DFT results

## SrTiO3 (P4mm)
MACE-MPA-0 (machine-learned potential) results
mean atomic volume: 12 Å3/atom
measured: SrTiO3 (Pm-3m): volume = 11.91 Å³/atom (diffraction)

## MgMnTe4 (P21/c)
DFT-PBEsol results
magnetic moment per atom: 0.2 μB/atom